tetragonal MoB, +2% uniaxial strain along [001] by HSE06 → cell volume per atom 10.2 Å³/atom; vs experiment: unstrained MoB (I41/amd): volume 10.23 Å³/atom (diffraction)